First-principles data

r²SCAN predicts that Sr2H3B5O11 (space group C2, monoclinic) has a volume of 9.9 Å³ per atom. Experimentally, it has a volume of 9.86 Å³/atom (296 K, diffraction). r2SCAN+rVV10 gives K2TlRhCl8 (space group P2/m, monoclinic) a volume of 27.3 Å³ per atom. r²SCAN predicts that Pd2Pt3Al3 (space group Immm, orthorhombic) has a volume of 14.5 Å³ per atom. r2SCAN+rVV10 gives SnGe2Te2Se (space group Cmc21, orthorhombic) a volume of 33.6 Å³ per atom. r2SCAN+rVV10 gives Sc5Te6 (space group C2/m, monoclinic) a volume of 26.9 Å³ per atom. r2SCAN+rVV10 gives NaSr2PuTe4 (space group P2/m, monoclinic) a volume of 34.5 Å³ per atom. r2SCAN+rVV10 predicts that C16H16BrNO4 (space group Cc, monoclinic) has a volume of 10.1 Å³ per atom. r²SCAN predicts that HfRh3Ge2 (space group P63/mmc, hexagonal) has a volume of 15.1 Å³ per atom.